As4 Sc3 Th1 in Pm-3m, #221, neutral scandium antisite on the thorium site (Sc_Th), supercell size: 32 atoms, reference: pure elements
functional: r2SCAN+rVV10
E_f: -0.87 eV

boron monoarsenide (BAs) in P3m1, #156
functional: PW91
remark: doubtful
hole effective mass (harmonic mean over directions): 0.283 m_e

Mo1 Re1 S4 in Pm, #6
functional: r2SCAN+rVV10
N(E) within ~0.2 eV of E_F: 0.498 states/eV per atom

C16 Zr₂Ni
functional: r²SCAN
a-axis length: 6.469 Å
c-axis lattice parameter: 5.244 Å
density ρ: 7.298 g/cm^3
average nearest-neighbor distance: 2.708 Å
minimum distance between any two atoms: 2.622 Å
experiment: a = 6.509, c = 5.259 Å (303 K, powder XRD), density = 7.234 g/cm³ (single crystal, 293 K)